First-principles data

Compound  Space group  experiment  Functional  Average volume per atom [A^3/atom]
norsethite BaMg(CO3)2  R-3c  BaMg(CO3)2 (R32): volume = 12.21 Å³/atom (diffraction)  hybrid DFT (HSE06)  12
Sc3Pd4In  Im-3m  -  DFT (r2SCAN)  18